First-principles data

crystal	space group	system	theory	remark	result	lab value
Al₂Ga₃N₃Sb₂	R3m	-	r2SCAN+rVV10+SOC	-	average volume per atom 16.9 A^3/atom	-
TiLa₂CaO₆	R3̄	-	LC-ωPBE	-	average volume per atom 13.5 A^3/atom	-
ottemannite (Sn₂S₃)	-	-	r2SCAN meta-GGA	-	wavenumber of the lowest-lying optical phonon at the Brillouin zone centre (negative if imaginary) 27.23 cm-1	-
NaC2O2	C2/m	-	TASK	-	effective mass of electrons 3.17 m_0	-
Sn₂CaSe₃	P3̄m1	-	r2SCAN meta-GGA	-	theoretical direct gap E_g,dir 0.542 eV	-
Sn₄Ge₇Si	P3m1	-	GFN1-xTB (tight binding)	-	average volume per atom 26.7 A^3/atom	-
MgCu2SiSeTe3	Cm	+2.25% biaxial strain in the (001) plane	DFT (PBEsol)	-	strain energy E_s 4.905 meV per atom; direction-averaged in-plane stress σ_ip (positive for tension) 1.337 GPa	-
BN	F4̄3m	+0.5% (111) biaxial strain	r2SCAN meta-GGA	-	theoretical direct gap E_g,dir 9.421 eV	BN (hexagonal (layered), P63/mmc): smallest direct gap = 6.42 eV (film, 300 K, photocurrent excitation spectroscopy)
L12 Pt₃V	-	-2% uniaxial strain parallel to [111]	r2SCAN meta-GGA	-	wavenumber of the lowest-lying optical phonon at the Brillouin zone centre (negative if imaginary) 112.7 cm-1	-
MoSTe	R3m	+2% biaxial strain in the (0001) plane	HSE06+D3(BJ)	-	theoretical direct gap E_g,dir 1.649 eV	-
Ir₅Fe	Cmmm	ε = +2.4% along [100], all other strain components zero	DFT-LDA	-	magnetization M 0.00 μB per atom	-
Ga₂FeSe₄	P4̄2m	-	DFT-LDA	not the ground state	average volume per atom 22.7 A^3/atom	-
In₄N₃As	Pm	-	r2SCAN meta-GGA	-	average volume per atom 18.3 A^3/atom	-
Zr₂NbCN₂	I4mm	-	rMS-RPBEl	-	electronic density of states near the Fermi level (within about 0.2 eV) 0.312 states/eV per atom	-
In₄SbPBi₂	I4̄	-	PET-MAD-S 1.6+D3(BJ) (machine-learned potential)	-	average volume per atom 33.3 A^3/atom	-
HfO₂	P4₂/nmc	+1.5% (110) biaxial strain	r2SCAN meta-GGA	without LO-TO splitting	ω_max(Γ) 677 cm-1	unstrained HfO2 (monoclinic, P21/c): highest zone-centre phonon = 774 cm⁻¹ (highest Raman-active mode, Raman spectroscopy)
NbZrSi₂O₇	C2	-	DFT (PBEsol)	doubtful: a missing or small moment may come from starting with too little spin, or none	theoretical energy band gap 0.00 eV	-
Mg2ZnCd2O5	Imm2	-	HSE06 hybrid DFT	-	average volume per atom 13.5 A^3/atom	-
Zr₂Sc₈CdMg	I4/mmm	-	r2SCAN meta-GGA	-	electronic density of states near the Fermi level (within about 0.4 eV) 1.324 states/eV per atom; largest normal-mode wavenumber at the simulation cell's Brillouin-zone center 265.8 cm-1; alloy formation enthalpy from the P4/mmm parent compounds MgSc₄Zr and CdSc₄Zr -4.354 meV per atom	-
NbF₄	I4/mmm	-	optB86b-vdW	-	average volume per atom 13.2 A^3/atom	-
Ga2BiSbO8	Immm	-	HSE06 hybrid DFT	-	effective mass of electrons 0.20 m_0	-
Ir₂Ti₂Eu	I4/mmm	-	PET-OMat-S (machine-learned potential)	-	formation energy per atom -0.75 eV per atom	-
M-TaYO₄	-	-	PBE0	-	theoretical direct gap E_g,dir 6.689 eV	band gap = 5.0 eV (transmittance)
Pt₃Ti₃Ge₂Si	P3m1	-	r2SCAN meta-GGA	-	cell length a 4.185 angstrom; c 10.26 angstrom; mass per unit volume 9.625 g/cm³; mean nearest-neighbor separation 2.546 angstrom	-
Zn₂Ti₃Si	P4/mmm	-	PET-OMat-S (machine-learned potential)	-	formation energy per atom -0.33 eV per atom	-
R-phase FeBiO₃	-	-3% (0001) biaxial strain	DFT (PBEsol)	-	max. atomic spin moment m_s 3.459 Bohr magnetons; strain energy E_s 21.82 meV per atom; direction-averaged in-plane stress σ_ip (positive for tension) -9.825 GPa	unstrained FeBiO3 (perovskite, R3c): ordered moment = 3.7 μB (for Fe, neutron diffraction)
GaB₄As₃PSb	P1	-1.6% uniaxial strain parallel to [100]	B1WC	-	theoretical direct gap E_g,dir 2.667 eV	-
LaRbKCsI₆	R3	-	HSE06 hybrid DFT	-	formation energy per atom -1.78 eV per atom	-
GaIr₂Sc₃	P4/mmm	-	r2SCAN meta-GGA	doubtful	electronic density of states near the Fermi level (within about 0.2 eV) 0.342 states/eV per atom	-
Ca2Pd3Si	R-3m	-	DFT (PBEsol)	-	wavenumber of the lowest-lying optical phonon at the Brillouin zone centre (negative if imaginary) 85.31 cm-1	-
GaInCu₂Se₄	I4̄	-1% uniaxial strain parallel to [110]	HSE06 hybrid DFT	-	theoretical energy band gap 1.07 eV	-
MgB₂GeO₆	R3̄	+4.5% (112̄0) biaxial strain	MACE-MPA-0 (machine-learned potential)	-	average volume per atom 9.7 A^3/atom	-